HfTaWC in P-6m2; DFT (PBE); computed energy gap: 0.00 eV
Te4Se5 in P1, -0.75% biaxial strain in the (100) plane; DFT (PBEsol); longest center-to-vertex distance in the Te coordination polyhedron: 3.264 Å; (100) out-of-plane strain: 0.802 %
NaSbBr₄, atomically thin sheet; r2SCAN meta-GGA; electron affinity: 4.72 eV
Hf2GeTiO8 in C222; DFT (PBEsol); E_form: -2.92 eV/atom
Hf₂RuNi intermetallic in P4/mmm, tetragonal; LDA+SOC; DOS within ~0.2 eV of EF: 0.714 states/eV per atom
w-AlN, biaxial ε∥ = +0.8%, (101̄0) plane; DFT-LDA; volume: 10.3 Å3/atom; vs experiment: unstrained AlN (P63mc): volume = 10.43 Å³/atom (diffraction)
Na2LiCo3O6 in C2/m; DFT (PBE); volume: 9.2 Å3/atom
hafnium tungsten oxide (HfWO₅) in Pmm2, orthorhombic, biaxial ε∥ = +1%, (001) plane; r2SCAN meta-GGA; total energy per atom referenced to zero strain: 3.808 meV per atom; mean in-plane normal stress in the tension-positive convention: 4.577 GPa
YPd3Ge in P4mm, +3% biaxial strain in the (001) plane; PET-MAD-S 1.6 (machine-learned potential); total energy per atom referenced to zero strain: 11.65 meV per atom; mean in-plane normal stress in the tension-positive convention: 3.180 GPa
PtAuCd2Ge2 in R-3m; DFT (PBE); DOS within ~0.2 eV of EF: 0.335 states/eV per atom
Ti4CN in I-4m2, -0.5% biaxial strain in the (001) plane; rSCAN; volume: 12.9 Å3/atom
Hg3S2Se in I-4m2; DFT (PBEsol); bulk modulus B: 57 GPa
Mg₂GeSiO₆ in R3, rhombohedral; DFT-LDA (remark: doubtful: it includes the strain energy of another functional's geometry); E_form: -2.78 eV/atom
Bi₂O₂Se in I4/mmm, tetragonal; PBE+D3(BJ); volume: 18.9 Å3/atom; vs experiment: volume = 18.49 Å³/atom (diffraction)
YSc4InN6 in Amm2, -1.2% biaxial strain in the (001) plane; MACE-MPA-0 (machine-learned potential); volume: 14.1 Å3/atom
AsI₃, atomically thin sheet; HSE06 hybrid DFT; ionization potential (IP): 6.87 eV
rock-salt TlBr, +2.4% strain along [001], no Poisson relaxation; HSE06@PBE; computed energy gap: 2.60 eV; vs experiment: unstrained TlBr (CsCl type, Pm-3m): band gap = 2.68 eV
TiNbGeSi₃ in C222, orthorhombic; DFT (PBE) (remark: doubtful: it includes the strain energy of another functional's geometry); E_form: -0.49 eV/atom
Cu₃TaAs₂I₂ in Cmm2, orthorhombic, biaxial ε∥ = +0.75%, (010) plane; PW91; hole conductivity effective mass (directional harmonic mean): 0.503 mₑ; total energy per atom referenced to zero strain: 0.550 meV per atom; mean in-plane normal stress in the tension-positive convention: 0.474 GPa
InGaAsP in Pmm2, orthorhombic; DFT (PBE); volume: 25.5 Å3/atom
Mn6RuPtN2 in P4/mmm; SevenNet-l3i5 (machine-learned potential); E_form: -0.25 eV/atom
Cs₂YAsSe in P6̄m2, hexagonal, biaxial ε∥ = +1%, (0001) plane; DFT-LDA; (0001) out-of-plane strain: -0.641 %
titanium tin selenide (TiSn₂Se₆), atomically thin sheet; HSE06 hybrid DFT (remark: doubtful: the result may owe much to the strain of another method's geometry); computed direct band gap: 1.124 eV
Mn₆ZnGeC₂ in P4/mmm, tetragonal, +1% uniaxial deformation along [001]; r2SCAN meta-GGA; DOS within ~0.2 eV of EF: 0.584 states/eV per atom; spin polarisation of the electronic states near the Fermi level: -27.14 %; maximum spin magnetic moment on a single atom: 2.526 μ_B
IrRu3Si4 in Pm; DFT (PBEsol); ⟨dNN⟩ (Ru site, 10-fold coordination): 2.637 Å
PbGeCTe in R3m; rVV10; lowest zone-centre optic mode frequency (negative when imaginary): 48.09 cm-1
rutile GeO2 in P42/mnm, at 12 GPa; DFT (PBEsol); hole conductivity effective mass (directional harmonic mean): 1.211 mₑ
MoSTe in R3m; PET-OMAD-S+D3(BJ) (machine-learned potential) (remark: without LO-TO splitting); ω_max(Γ): 427 cm-1
lead zirconium titanium oxide (Pb₂ZrTiO₆) in P4/mmm, tetragonal; DFT (PBE); computed energy gap: 1.57 eV
V2S5 in Pbam, at 1.5 GPa; DFT (PBE); DOS within ~0.4 eV of EF: 0.562 states/eV per atom; enthalpy relative to the I4/mmm phase: -110.0 meV per atom
CoPtCu in P3m1; EAM (force field); volume: 12.4 Å3/atom
InGaAs2 in P3m1, +3% biaxial strain in the (11-20) plane; PW91; volume: 27.8 Å3/atom